First-principles data

Task: estimate the DFT-r2SCAN result for V4Mn3Fe (Im-3m).
Answer: ρ_calc 6.63 g/cm³, energy above the convex hull of competing phases 4 meV/atom, crystal binding energy relative to isolated atoms 4.32 eV per atom and total DOS at the Fermi energy 0.56 per eV per atom

Q: What does DFT-r2SCAN give for the manganese gallium carbide Mn₃GaC₂ (No. 194)?
A: The net spin moment is 0.0 Bohr magnetons per atom.

Task: estimate the r2SCAN+U+rVV10 result for Cr(HF₂)₃ (No. 148).
Answer: ρ_calc 2.65 g/cm³ and energy above the convex hull of competing phases 44 meV/atom

Q: What does r2SCAN+rVV10 give for Cs₁₀Si₄Te₃ (No. 160)?
A: The net spin moment is 0.0 Bohr magnetons per atom.

Task: estimate the r2SCAN+rVV10 result for KSc₂AsS₂ (No. 194).
Answer: cell volume per atom 22 Å³ per atom

Q: What does r2SCAN+rVV10 give for 3R-tantalum disulfide?
A: The energy barrier for interlayer sliding is 1.48 meV Å⁻² and the energy barrier for interlayer sliding at the more resistant gap if two exist is 1.48 meV Å⁻².

Task: estimate the DFT-HSE06 result for SnGe₂F₈ (No. 14).
Answer: calculated direct band gap 5.18 eV and calculated SOC-corrected band gap 5.15 eV

Q: What does DFT-HSE06 give for the lanthanum thorium titanium oxide La₂ThTiO₇ (No. 63)?
A: The calculated electronic band gap is 4.5 eV.

Task: estimate the a fit to the RPA's screening (on r2SCAN's bands) result for thallium arsenic selenide (No. 160).
Answer: reciprocal screening length 1.17 Å⁻¹

Task: estimate the DFT-r2SCAN result for the strontium zinc tantalum oxide Sr₄Zn₂Ta₂O₁₁ (No. 8).
Answer: modulus of rigidity 47 GPa and elastic modulus (E) 125 GPa

Task: estimate the RPA on RPBE's orbitals, for r2SCAN's lowest face result for the zirconium aluminum germanide ZrAl₂Ge (No. 139).
Answer: surface energy in the random phase approximation 1.24 J/m2

Task: estimate the G0W0@r2SCAN result for T-yttrium tantalate (No. 88).
Answer: min. Eg^dir (G0W0, r2SCAN start) 7.01 eV and offset of the smallest direct gap above the band gap in G0W0 starting from r2SCAN 0.28 eV
In experiments on YTaO4 (C2/c), the band gap is 5.0 eV (transmittance).